Compound & Symmetry & Theory & Remark & Calculated band gap [eV] & experiment \\
\hline
Er$_{2}$NiAs$_{2}$ (erbium nickel arsenide) & P6$_{3}$/mmc & hybrid DFT (HSE06) & 4f levels left out & 0.00 & - \\
rhombohedral IrCo$_3$Sb$_{12}$ & R-3 & hybrid DFT (HSE06) & - & 0.53 & - \\
monoclinic C$_8$H$_{10}$Mn$_3$N$_8$O$_{10}$ & P2$_1$/c & hybrid DFT (HSE06) & - & 2.95 & - \\
hexagonal Ce$_3$LiSiS$_7$ & P6$_3$ & hybrid DFT (HSE06) & - & 2.74 & - \\
monoclinic CrVC & P2$_1$/c & DFT (r2SCAN) & - & 0.00 & - \\
paraelectric SbSI & Pnma & hybrid DFT (HSE06) & - & 2.27 & band gap 1.89 eV (paraelectric orthorhombic Pnma, single crystal, 300 K, optical absorption spectroscopy) \\
orthorhombic BiNa$_2$Rb & Pmmn & hybrid DFT (HSE06) & - & 0.30 & - \\
cubic ScNaCs$_2$H$_6$ & Fm-3m & hybrid DFT (HSE06) & - & 4.22 & - \\
triclinic C$_{26}$H$_{20}$N$_2$O$_4$S$_4$ & P-1 & hybrid DFT (HSE06) & - & 1.72 & - \\
orthorhombic Gd$_4$C$_2$Cl$_3$ & Pnma & hybrid DFT (HSE06) & - & 0.00 & - \\
Cs3AlBi2 & Ibam & r²SCAN+rVV10 & - & 0.47 & - \\
tetragonal In$_2$PoS$_2$ & I4$_1$md & hybrid DFT (HSE06) & - & 2.08 & - \\
monoclinic MoNaCsS$_4$ & P2$_1$/m & r²SCAN+rVV10 & - & 1.61 & - \\
ScBe3As3 & R-3 & hybrid DFT (HSE06) & - & 0.50 & - \\
monoclinic AuPd$_6$Sr$_2$Sb & C2/m & hybrid DFT (HSE06) & - & 0.00 & - \\
monoclinic ErK$_2$SbTe$_4$ & P2/m & hybrid DFT (HSE06) & 4f levels left out & 1.75 & - \\
monoclinic CdHgSe$_2$ & Cm & GW (G0W0@HSE06) & - & 0.85 & - \\
monoclinic C$_4$H$_{12}$AgNS$_5$ & Cc & hybrid DFT (HSE06) & - & 2.81 & - \\
monoclinic C$_{12}$H$_{16}$N$_6$O$_6$ & P2$_1$/c & hybrid DFT (HSE06) & - & 3.05 & - \\
orthorhombic Zr$_4$HfMg$_2$ & Cmmm & DFT (r2SCAN) & - & 0.00 & - \\
triclinic SnMnLaCaO$_6$ & P1 & hybrid DFT (HSE06) & - & 2.39 & - \\
Fe(H3PO4)2(H2PO4)2 & P-1 & hybrid DFT (HSE06) & - & 4.42 & - \\
monoclinic K$_2$Cu(SeO$_4$)$_2$·6H$_2$O & P2$_1$/c & hybrid DFT (HSE06) & - & 4.60 & - \\
orthorhombic PdNiGe$_2$ & Pmn2$_1$ & DFT (r2SCAN) & - & 0.00 & - \\
monoclinic C$_2$H$_4$LiN$_5$O$_6$ & C2/c & r²SCAN+rVV10 & - & 3.12 & - \\
MgCdS2 & P1 & hybrid DFT (HSE06) & - & 2.97 & - \\
Sm$_{3}$FeO$_{6}$ (samarium iron oxide) & Cmc2$_{1}$ & hybrid DFT (HSE06) & 4f levels left out & 4.30 & - \\
Cs2SrCaBi2 & P-4m2 & hybrid DFT (HSE06) & - & 1.56 & - \\
triclinic C$_{11}$H$_{10}$N$_4$ & P-1 & r²SCAN+rVV10 & - & 3.01 & - \\
AgHgF3 & R3c & hybrid DFT (HSE06) & - & 1.65 & - \\
Li6NClF2 & C2/m & hybrid DFT (HSE06) & - & 3.05 & - \\
orthorhombic NbNpRbO$_6$ & Imma & r²SCAN+U & - & 2.25 & - \\